Computed values

Q: What does r2SCAN+rVV10 give for KNaTe (P4/nmm, tetragonal)?
A: The cell volume per atom is 34.2 Å³ per atom.
Experiment gives KNaTe (Pnma) a volume of 33.78 Å³/atom (diffraction).

Task: estimate the r²SCAN result for Ra2BiNbO6 (I4/m, tetragonal).
Answer: cell volume per atom 16.3 Å³ per atom

Task: estimate the r²SCAN result for SrCoO2 (Fmmm).
Answer: cell volume per atom 13.2 Å³ per atom

Task: estimate the r²SCAN result for NaMgSb (P4/nmm, tetragonal).
Answer: cell volume per atom 27.3 Å³ per atom
Measurements on NaMgSb (P4/nmm) find a volume of 27.57 Å³/atom (diffraction).

Task: estimate the optB86b-vdW result for Pd2TeSe (R3m, rhombohedral).
Answer: cell volume per atom 21.0 Å³ per atom

Task: estimate the PBEsol result for DyIr2Ga3 (P6/mmm, hexagonal).
Answer: cell volume per atom 16.8 Å³ per atom

Q: What does r²SCAN give for Hf2Zr2Nb3H (I-4m2, tetragonal)?
A: The cell volume per atom is 18.6 Å³ per atom.

Q: What does r²SCAN give for Y3Zn4Te (R-3m, rhombohedral)?
A: The cell volume per atom is 22.3 Å³ per atom.